Calculations on BiAgBr4 (R-3m) with PBE+D3(BJ) yield an atomic volume of 28.7 Å³ per atom. With PET-OMAD-S (machine-learned potential), we obtain for Nb2TaTiN4 (P2/m) (at 2.5 GPa) an atomic volume of 10.1 Å³ per atom. With WC, we obtain for wurtzite AlP an atomic volume of 20.5 Å³ per atom. Calculations on Fe2ReYSi2 (Cmmm) with optB88-vdW yield an atomic volume of 15.1 Å³ per atom. With GGA-PBE, we obtain for rutile TaO2 an atomic volume of 12.0 Å³ per atom. Measurements on TaO2 (I41/a) find a volume of 11.31 Å³/atom (diffraction). With GGA-PBEsol, we obtain for ordered BaZr0.5Ti0.5O3 (P4mm) an atomic volume of 13.7 Å³ per atom. With PBE+U, we obtain for Eu2PtGa10 (I4/mmm) an atomic volume of 20.5 Å³ per atom. Calculations on ordered Hf0.75Ti0.25O2 (P2/m) ((100) biaxial strain, ε = -0.5%) with GGA-PBE yield an atomic volume of 12.2 Å³ per atom. Calculations on PbMo6S8 Chevrel phase ((0001) biaxial strain, ε = -3%) with GGA-PBEsol yield an atomic volume of 17.4 Å³ per atom. Experimentally, unstrained PbMo6S8 (R-3) has a volume of 18.63 Å³/atom (diffraction). Calculations on Al2Ni2CoTi (Amm2) (uniaxial [010] strain of +0.8%) with GGA-PBEsol yield an atomic volume of 12.3 Å³ per atom. Calculations on rock-salt TiC (Fm-3m) with r²SCAN yield an atomic volume of 10.1 Å³ per atom. Experiment gives TiC (Fm-3m) a volume of 10.13 Å³/atom (diffraction). With GGA-PBE, we obtain for TiInN2 (C2/m) an atomic volume of 11.5 Å³ per atom.